Simulation summary

PBEsol run on Hf2ZrTaO8 in No. 25 finished: calculated E_g = 0.00 eV
GW (G0W0@LDA) run on calcium iodide in No. 136 finished: calculated E_g = 5.60 eV [measured: CaI2 (P-3m1): band gap = 6.0 eV]
revPBE run on BaAg2SnS4 in No. 23, +2.25% [100]/[010] shear strain finished: calculated E_g = 0.63 eV [measured: unstrained BaAg2SnS4 (orthorhombic, I222): band gap = 1.77 eV (single crystal)]
HSEsol run on InAlO3 in No. 167 finished: calculated E_g = 3.65 eV
GFN1-xTB (tight binding) run on AlB3N4 in No. 12, under 4 GPa finished: calculated E_g = 1.22 eV
PBE0 run on Cu3Sc2AlO6 in No. 12 finished: calculated E_g = 4.38 eV
HSE06@PBE run on InGa3O6 in No. 148, ordered, space group R-3, 50% unlike pairs finished: calculated E_g = 3.68 eV [measured: (In0.25Ga0.75)2O3 (alloy): band gap = 4.55 eV (PLD film)]
PBEsol+D3 run on Janus SnSSe in No. 156, +3.6% [11-20] uniaxial strain finished: calculated E_g = 0.16 eV [measured: SnSSe (alloy, P-3m1): band gap = 1.59 eV (nanostructure, diffuse reflectance)]
HSE06@PBE run on ilmenite-type lithium niobate in No. 148 finished: calculated E_g = 5.88 eV [measured: LiNbO3 (R3c): band gap = 4.09 eV (UV absorption edge)]
r2SCAN+rVV10 run on AgSbI4 in No. 156 finished: calculated E_g = 0.00 eV
r2SCAN run on CsLiAu2Cl6 in No. 119, under 1.5 GPa (remark: doubtful) finished: calculated E_g = 0.19 eV
PBEsol run on Sr3VMnO8 in No. 160, (0001) biaxial strain, ε = +2% finished: calculated E_g = 1.08 eV
PBE run on rhombohedral perovskite cesium germanium tribromide finished: calculated E_g = 1.36 eV
GW (G0W0@PBE) run on wurtzite silicon carbide finished: calculated E_g = 3.07 eV [measured: band gap = 3.2 eV (2H)]
PBEsol run on Mg2HgIn2Sn in No. 6 finished: calculated E_g = 0.00 eV
HSE06@PBE run on BiNbBr8 in No. 12, (001) biaxial strain, ε = +0.75% finished: calculated E_g = 1.41 eV